Calculated properties

With r²SCAN, we obtain for ScTiN2 (Fd-3m) a bulk modulus of 255 GPa. With r²SCAN, we obtain for AuO (C2/c) a density of 11.04 g/cm³, an energy above competing phases of 4 meV/atom, a cohesive energy of 3.25 eV/atom and a states at Fermi level of 0.19 per eV per atom. Calculations on BeZn2GeP2Se2 (Pmm2) (temperature: 300) with Boltzmann equation in PET-MAD, on a structure that the potential relaxed and DFT didn't yield a share of the lattice thermal conductivity that is tunnelling between modes at 300 K by the Boltzmann equation in a learned potential of 0.43 %, a share of the heat-carrying phonons' scattering that is by four-phonon collisions at 300 K by the Boltzmann equation in a learned potential of 9.6 %, a free path beyond which half of the heat is carried at 300 K by the Boltzmann equation in a learned potential of 197.9 nm, a lattice thermal conductivity along a at 300 K by the Boltzmann equation in a learned potential of 24.28 W/(m K), a lattice thermal conductivity along b at 300 K by the Boltzmann equation in a learned potential of 22.25 W/(m K) and a lattice thermal conductivity along c at 300 K by the Boltzmann equation in a learned potential of 14.15 W/(m K). Calculations on La2AsI2 (R-3m) with vdW-DF3-opt2 yield a magnetic moment of 0.00 μB/atom. With HSE, we obtain for WFeGe (F-43m) a calculated least direct gap of 1.79 eV. With r²SCAN, we obtain for GaAl2As3 (P3m1) a magnetic moment of 0.00 μB/atom. Calculations on Pt7VO16 (C2/m) with r2SCAN+U yield a shear modulus of 104 GPa and a Young's modulus of 272 GPa. Calculations on HgSb2 (Pna21) with r²SCAN yield a shear modulus of 16 GPa and a Young's modulus of 42 GPa. Experiment gives Ag2GeS3 (Cmc21) a volume of 22.06 Å³/atom (diffraction). With r²SCAN, we obtain for Ag2GeS3 (Cmc21) a volume of 22.4 Å³/atom. With r2SCAN+U, we obtain for MgNiMnF6 (P42nm) (temperature: 300) a share of the heat-carrying phonons' scattering that is by four-phonon collisions at 300 K by the Boltzmann equation in r2SCAN+U of 9.0 % and a free path beyond which half of the heat is carried at 300 K by the Boltzmann equation in r2SCAN+U of 22.4 nm. With r²SCAN, we obtain for Nb4As3Se (P-6m2) (spin-orbit: if heavy) a phonon-limited resistivity at 300 K along the best direction in r2SCAN, with any correction for spin-orbit coupling of 18.79 μΩ cm, a ratio of the highest to the lowest resistivity by direction in r2SCAN, with any correction for spin-orbit coupling of 1.55, a phonon-limited resistivity at 77 K by Ziman's formula of 3.02 μΩ cm, a rise of the phonon-limited resistivity with temperature at 300 K in r2SCAN, with any correction for spin-orbit coupling of 0.377 % per K, a Drude lifetime of the electrons at 300 K in r2SCAN, with any correction for spin-orbit coupling of 22.2 fs and a plasma energy in r2SCAN, with any correction for spin-orbit coupling of 2.99 eV. Calculations on NaBiSiS4 (P4/nnc) with r²SCAN yield a shear modulus of 6 GPa and a Young's modulus of 17 GPa. With HSE, we obtain for BaAuScTe3 (Cmcm) a calculated least direct gap of 1.19 eV. Calculations on the (010) surface of Cs3Na2TlV2O8 (Pm) with r²SCAN yield a surface energy of 0.38 J/m2. Calculations on the (001) surface of Cd4SbP3 (P21) with r2SCAN+rVV10 yield a surface energy of 0.62 J/m2. As measured, TiO2 (phase not stated) has a band gap of 3.0 eV (bulk). With r²SCAN, we obtain for TiO2 (P42/nmc) a calculated band gap of 2.94 eV.